Simulation summary

Q: What does LDA give for WMoSeTe3 (space group P3m1) (-1.2% biaxial strain in the (0001) plane)?
A: The calculated Eg is 0.64 eV.

Q: What does PET-MAD-S 1.6 (machine-learned potential) give for Al2NP (space group P3m1)?
A: The formation enthalpy is -0.82 eV/atom.

Task: estimate the PBEsol result for a free-standing 2D crystal of tantalum diselenide (TaSe2) (uniaxial strain of +1.5% parallel to the shortest primitive vector).
Answer: vacuum work function 5.51 eV

Task: estimate the PET-OMat-S (machine-learned potential) result for titanium (Ti) (space group Im-3m) (remark: doubtful: the cell is unstable against strain in DFT).
Answer: B0 94 GPa
As measured, it has a bulk modulus of 89.6 GPa (β, adiabatic, just above the α-β transformation temperature).

Q: What does PBEsol give for SrAl2SnO6 (space group I-42m)?
A: The me* is 0.31 m_e.

Q: What does LDA give for TiTaRu2 (space group Fm-3m)?
A: The average Fermi velocity is 3.603 10⁵ m/s.

Task: estimate the LDA result for sodium ferrite (NaFeO2) (space group R-3m).
Answer: magnetic moment per atom 0.25 μB per atom

Q: What does GW (G0W0@LDA) give for HZO (HfZrO4) (space group P-4m2) (uniaxial [001] strain of +3%, laterally clamped)?
A: The calculated Eg (direct) is 6.177 eV.

Q: What does PBE give for ferroelectric LiNbO3 (space group R3c) (+2.4% uniaxial strain along [11-20])?
A: The volume is 11.0 Å^3/atom.
When unstrained LiNbO3 (R3c) is measured, the volume is 10.63 Å³/atom (293 K, diffraction).

Task: estimate the PBEsol result for Sr2HfNbO6 (space group P4/mmm).
Answer: crystallographic density Dx 6.732 g/cm³, average nearest-neighbor distance ⟨dNN⟩ 2.190 angstrom, lattice parameter along the a axis 4.056 angstrom, lattice parameter c 8.136 angstrom and mean distance d_avg of the 6 nearest atoms from the Nb site 2.022 angstrom

Q: What does PBEsol give for a free-standing 2D crystal of HfTeS2 (remark: doubtful)?
A: The DOS within ~0.2 eV of EF is 0.060 states/eV per atom.

Q: What does HSE06 give for HfZrSi2O8 (space group C222) (keeping the HfZrTi2O8 lattice)?
A: The calculated Eg (direct) is 5.019 eV.